Simulation summary

Compound & Space group & Method & Result & lab value \\
\hline
Zr8Pd3Au & P4/mmm & r²SCAN & spectral width of the indefinite-permittivity range 0.00 eV; interband ε2 averaged over 800–2500 nm 39 & - \\
BaFe3(CO3)4 & R3 & r2SCAN+U & electron effective mass m* 11.00 mₑ & - \\
RaPbF6 & R-3 & r²SCAN & hole effective mass mh* in the (001) plane 5.8 mₑ; c-axis hole mass mh,c 23 mₑ & - \\
Sr2CaIr & Pnma & r²SCAN & Vzz at the Sr nucleus 4.87 ×10²¹ V/m²; quadrupole asymmetry parameter for strontium 0.54; magnitude of CQ(Sr) 35.9 MHz; highest-frequency Sr NQR line 5.84 MHz; Vzz at the Ca nucleus -3.86 ×10²¹ V/m²; quadrupole asymmetry parameter for calcium 0.41 & - \\
RhIrPt & P4/nmm & r²SCAN & unscreened free-electron (Drude) plasma energy 8.03 eV; minimum unscreened ħω_p over polarizations 7.22 eV; localized surface plasmon resonance quality factor −ε1/ε2 at 633 nm 1.0; αs (opaque sample) 18 %; VLT (10 nm film) 12 %; spectral width of the indefinite-permittivity range 0.00 eV & - \\
MgZrRuPt & F-43m & r²SCAN & 4d-projected local density of states at the Fermi level per eV per zirconium atom 0.15; 4d-projected local density of states at the Fermi level per eV per ruthenium atom 0.16; 5d-projected local density of states at the Fermi level per eV per platinum atom 0.077 & - \\
Fe3Rh2Pd & P4/mmm & r²SCAN & bulk resistivity times mean free path along the axis where the product is largest 14.1 ×10⁻¹⁶ Ω m²; degree of spin polarization of the current 62 % & - \\
ilmenite TiSnO3 & - & HSE06 & theoretical electronic band gap 1.89 eV & band gap 1.82 eV (powder, diffuse reflectance) \\